formula  space group  case  theory  remark  result  measured
rock-salt HfC  Fm-3m  -  GGA-PBE  -  formation energy -1.0 eV/atom  formation enthalpy = -1.078 eV/atom (298 K)
SSe₃Zn₄  P6̄m2  -  PBEsol+U  -  theoretical band gap 0.6 eV  -
Na₂NbO₆Ta  R3  +1% biaxial strain in the (0001) plane  HSE06@PBE  -  theoretical smallest direct gap 6.203 eV  -
Na2HCl  R-3m  -1% biaxial strain in the (10-10) plane  GGA-PBE  -  volume 19 Å³/atom  -
Co₃Ir₂Si₁₀  R3̄m  -  GGA-PBEsol  -  bulk modulus 190 GPa  -
Bi₇Pt₄Sb  R3  -  PET-MAD-S 1.6 (machine-learned potential)  -  lowest optical phonon at the zone centre (negative if imaginary) 42.76 cm⁻¹  -
In₆MoTa  P4/mmm  +1% biaxial strain in the (100) plane  GGA-PBE  -  largest spin moment on one atom 0.968 μB; energy relative to the unstrained cell 1.815 meV/atom; mean in-plane stress, positive in tension 1.331 GPa  -
aluminum thiophosphate  P4̄2c  +3% biaxial strain in the (001) plane  PET-MAD-S 1.6+D3(BJ) (machine-learned potential)  -  energy relative to the unstrained cell 8.121 meV/atom; mean in-plane stress, positive in tension 1.782 GPa  -
BiTeCl  -  sheet, +1.6% uniaxial strain along a shortest lattice vector, other dimensions held  GGA-PBE  -  theoretical band gap 1.8 eV  -
Ga₇Pd₃  Im3̄m  -  PET-OMat-S (machine-learned potential)  -  formation energy -0.4 eV/atom  -
CuN₂Si  P6̄m2  -  PBE+D3(BJ)  -  density 4.613 g/cm³; mean distance to the nearest neighbour 1.787 Å; lattice constant a 3.095 Å; lattice constant c 5.192 Å; mean distance from the Cu site to its 3 nearest neighbours 1.787 Å  -
aluminium niobate  P2₁/c  -  HSE06@PBE  -  theoretical smallest direct gap 4.148 eV  -
HgMn6VO12  P-1  -  r²SCAN  -  net magnetic moment 1.2 μB/atom  -
tungsten trisulphide  P6/mmm  -  GGA-PBE  -  density 4.148 g/cm³; mean distance to the nearest neighbour 2.346 Å; lattice constant a 9.110 Å; lattice constant c 4.680 Å; mean distance from the S site to its 2 nearest neighbours 2.348 Å  -
CuAu-ordered AlAs₂Ga  -  -  AM05  -  formation energy -0.4 eV/atom  -
GeN₄Si₂  Cc  -1.6% uniaxial strain along [010]  GFN1-xTB (tight binding)  -  volume 11 Å³/atom  -
Al₂InN₄Y  Cmmm  -  GGA-PBEsol  -  mean electron effective mass 0.15 m_e  -
wurtzite zinc(II) sulfide  -  +0.75% biaxial strain in the (10-10) plane  GGA-PBEsol  -  static dielectric constant 9  unstrained ZnS (F-43m): static permittivity = 8.9 (300 K, oscillator fit to infrared reflectivity)
HfSe₈Zr₃  C2/m  -1.2% uniaxial strain along [100]  r²SCAN  -  theoretical smallest direct gap 0.556 eV  -
Au₂CoIn₃  P3m1  -  r²SCAN  doubtful  density of states within about 0.2 eV of the Fermi level 0.409 states/eV per atom  -
O₈Sc₄Si  C2/m  at 1.5 GPa  GGA-PBEsol  -  mean electron effective mass 2.30 m_e  -
Ga₄Mn  Im3̄m  -  GGA-PBEsol  -  largest spin moment on one atom 1.027 μB  ordered moment = 0.8 μB (for Mn, at 1.5 K, by neutron powder diffraction, on a polycrystal)
MoNbSe₄  Cm  +1.5% uniaxial strain along [100], other dimensions held  r2SCAN+D3(BJ)  -  theoretical band gap 0.0 eV  -
MoNb₂O₈W  C2/m  -  HSE  -  largest spin moment on one atom 1.220 μB  -